When rutile TiO2 [P42/mnm] is calculated with PBEsol, the density is 4.270 g/cc, the mean NN distance is 1.944 Å, the lattice constant a is 4.594 Å, the lattice parameter c is 2.943 Å and the average nearest-neighbor distance around Ti (CN = 6) is 1.955 Å. In the lab, it shows a density of 4.25 g/cm³ (rutile, from X-ray cell) and a = 4.593 Å (rutile).
We ran r2SCAN on cubic perovskite SrTiO₃ and found that its density is 5.109 g/cc, its mean NN distance is 2.115 Å, its lattice constant a is 3.907 Å and its average nearest-neighbor distance around Sr (CN = 12) is 2.763 Å. Experiment gives it a density of 5.11 g/cm³ (cubic) and a = 3.9 Å (cubic).
We ran PBEsol on CdB [P63/mmc] and found that its density is 6.904 g/cc, its mean NN distance is 2.136 Å, its lattice constant a is 4.617 Å, its lattice parameter c is 3.211 Å and its average nearest-neighbor distance around Cd (CN = 3) is 2.666 Å.
We ran r2SCAN on CsSnClBr2 [P4/mmm] and found that its density is 3.907 g/cc, its mean NN distance is 3.085 Å, its lattice constant a is 5.857 Å, its lattice parameter c is 5.536 Å and its average nearest-neighbor distance around Br (CN = 2) is 2.929 Å.
When TaNbCN [P3m1] (2 + 2 superlattice) is calculated with PBEsol, the density is 11.65 g/cc, the mean NN distance is 2.177 Å, the lattice constant a is 3.013 Å, the lattice parameter c is 10.87 Å, the average nearest-neighbor distance around N (CN = 6) is 2.224 Å and the average nearest-neighbor distance around C (CN = 6) is 2.192 Å.
We ran PBE on Li₂BrCl [R3̄m] (2 + 2 superlattice) and found that its density is 2.824 g/cc, its mean NN distance is 2.656 Å, its lattice constant a is 3.776 Å, its lattice parameter c is 36.94 Å, its average nearest-neighbor distance around Cl (CN = 6) is 2.623 Å and its average nearest-neighbor distance around Br (CN = 6) is 2.715 Å.
We ran PBEsol on Sn₆SiGe [P4̄m2] (3 + 3 superlattice) and found that its density is 5.410 g/cc, its mean NN distance is 2.694 Å, its lattice constant a is 4.447 Å, its lattice parameter c is 37.85 Å, its average nearest-neighbor distance around Si (CN = 4) is 2.644 Å and its average nearest-neighbor distance around Ge (CN = 4) is 2.676 Å.
We ran PBEsol on PtAu [Cmme] (2 + 2 superlattice) and found that its density is 20.20 g/cc, its mean NN distance is 2.750 Å, its lattice constant a is 2.775 Å, its b lattice parameter is 4.803 Å, its lattice parameter c is 9.670 Å and its average nearest-neighbor distance around Au (CN = 10) is 2.792 Å.